According to rigid-ion Morse (force field), monoclinic MgGeO3 in C2/m (remark: without LO-TO splitting) has a highest zone-center phonon of 886 cm⁻¹. As measured, MgGeO3 (R-3) has a highest zone-centre phonon of 719 cm⁻¹ (powder, 293 K, Raman spectroscopy).

According to r²SCAN, monoclinic GeCSi6 in Cm ((100)-plane biaxial strain: -3.6%) has a volume of 17.1 Å³ per atom.

At the GGA-PBEsol level, trigonal LaYO3 in P3m1 (external pressure of 10 GPa) shows a change in volume of -6.568 %.

At the r²SCAN level, tetragonal LaLuAl2O6 in P4/mmm (remark: doubtful) shows a hole mass (harmonic mean over directions) of 0.871 m_e.

At the GGA-PBEsol level, CuTlSe2 in I-42d (-0.75% biaxial strain in the (001) plane) shows a lattice constant a of 5.798 Å, a lattice constant c of 11.90 Å, a density of 7.072 g/cm³, a mean distance to the nearest neighbour of 2.465 Å, a shortest distance from Tl to its first shell of neighbours of 2.698 Å and a longest distance from Tl to its first shell of neighbours of 2.698 Å. Experiment gives unstrained CuTlSe2 (chalcopyrite, L.T., I-42d) a = 5.844, c = 11.65 Å (298 K) and a density of 7.11 g/cm³.

According to AM05, argutite (GeO2) (remark: doubtful: it includes the strain energy of another functional's geometry) has an energy relative to the P41212 structure of -41.92 meV/atom.

At the GGA-PBEsol level, AlInAs2 in P4/mmm shows a formation energy of 0.06 eV per atom.

According to LDA, trigonal CdZnO2 in P3m1 has a volume of 13.4 Å³ per atom.

According to revPBE, CuGaSeTe in I212121 (+2% biaxial strain in the (001) plane) has an energy relative to the unstrained cell of 4.094 meV/atom and a mean in-plane stress, positive in tension of 1.168 GPa.

At the GGA-PBE level, tetragonal Fe4CoPt3 in I4/mmm ((001)-plane biaxial strain: -1.2%) shows a lattice constant a of 3.765 Å, a lattice constant c of 14.94 Å, a density of 13.61 g/cm³, a mean distance to the nearest neighbour of 2.623 Å, a shortest distance from Co to its first shell of neighbours of 2.610 Å and a longest distance from Co to its first shell of neighbours of 2.662 Å.

According to GGA-PBE, HfFeGe2 in Immm has a computed gap between filled and empty bands at the mesh's k-points, which can be wider than the band gap (0 if under 0.1 eV) of 0.00 eV.

According to GGA-PBE, a sheet of Zr2SSe3 has a hole mass (harmonic mean over directions) of 0.169 m_e.

According to LDA, CaPbHfTiO6 in I-4 (+2% biaxial strain in the (110) plane) has a computed smallest direct gap of 2.526 eV.

According to MACE-MPA-0 (machine-learned potential), rhombohedral GaAlO3 in R-3 ((0001)-plane biaxial strain: +1.5%) has an energy relative to the unstrained cell of 6.227 meV/atom and a mean in-plane stress, positive in tension of 6.989 GPa.

At the LDA level, tetragonal SiSn in I-4m2 (external pressure of 2 GPa) shows a density of states within about 0.2 eV of the Fermi level of 0.406 states/eV per atom and a mean Fermi velocity of 12.35 10⁵ m/s.

According to GGA-PBE, frankdicksonite (BaF2) ((110)-plane biaxial strain: -3%) has a static dielectric constant of 7.7. Experiment gives unstrained BaF2 (fluorite, Fm-3m) a static permittivity of 7.16 (200 K).

According to GGA-PBEsol, hexagonal HfMoN2 in P-6m2 ((0001) biaxial strain, ε∥ = +1.5%, ε⊥ = 0) has a density of states within about 0.2 eV of the Fermi level of 0.642 states/eV per atom, a mean Fermi velocity of 2.900 10⁵ m/s, an energy relative to the unstrained cell of 9.551 meV/atom and a mean in-plane stress, positive in tension of 9.918 GPa.

According to LDA, cubic Pt2P in Fm-3m has a density of states within about 0.2 eV of the Fermi level of 0.917 states/eV per atom and a mean Fermi velocity of 3.963 10⁵ m/s.

At the LDA level, hexagonal ScAlN2 in P-6m2 shows a formation energy of -1.79 eV per atom.

According to GGA-PBEsol, GaAlNAs in R3m (+1.5% biaxial strain in the (0001) plane) has a density of states within about 0.2 eV of the Fermi level of 0.141 states/eV per atom, an energy relative to the unstrained cell of 4.103 meV/atom and a mean in-plane stress, positive in tension of 2.567 GPa.

At the PBE+D3(BJ) level, trigonal VHfTaSe6 in P3m1 ((0001)-plane biaxial strain: +1.5%) shows a lattice constant a of 3.569 Å, a lattice constant c of 17.80 Å, a density of 7.479 g/cm³, a mean distance to the nearest neighbour of 2.595 Å, a shortest distance from Se to its first shell of neighbours of 2.525 Å and a longest distance from Se to its first shell of neighbours of 2.644 Å.

According to WC, HfTi2NbO8 in Imm2 has a magnetic moment of 0.06 μB per atom.

According to GGA-PBE, Cd3Hg3Be5ZnS12 in P31m (-3% biaxial strain in the (0001) plane) has an electron effective mass of 0.15 electron masses.

At the GGA-PBE level, monoclinic In2PtBi2 in C2/c shows a density of states within about 0.2 eV of the Fermi level of 0.453 states/eV per atom.

According to r²SCAN, trigonal Mo2Ru2CP3 in P3m1 ((0001)-plane biaxial strain: +2.25%) has a strain normal to the (0001) plane of -1.518 %.

At the LDA level, orthorhombic Ti2N2O in Cmc21 (remark: doubtful) shows a hole mass (harmonic mean over directions) of 1.757 m_e.

According to r²SCAN, tetragonal Ti2HfCN2 in I4/mmm ([001] axis strained uniaxially by -4.5%) has a mean transverse strain of 0.897 %.

At the LDA level, monoclinic Ag2CuSn in Pm ([010] axis strained uniaxially by +1.2%) shows a density of states within about 0.2 eV of the Fermi level of 0.290 states/eV per atom.

At the GFN1-xTB (tight binding) level, a sheet of MoS2 (strained +1.5% along both in-plane axes) shows an energy relative to the unstrained cell of 4.648 meV/atom and a mean in-plane stress, positive in tension of 1.551 N/m.

According to MACE-MPA-0 (machine-learned potential), hexagonal NiCoIn in P63/mmc (external pressure of 16 GPa) has a volume of 12.9 Å³ per atom.

At the GGA-PBE level, orthorhombic TiFeO3 in Cmcm shows a magnetic moment of 0.80 μB per atom.

According to r²SCAN, a sheet of Ge3S2Se4 (remark: doubtful) has an ionization energy of 6.07 eV.